Experiment gives PbTe (Fm-3m) a thermal conductivity of 2 W/(m K) (300 K). We ran PBEsol on B1 lead monotelluride and found that its average κL at 300 K is 2.551 W/mK and its mean κ_lat of the monoisotopic crystal at T = 300 K is 2.562 W/mK.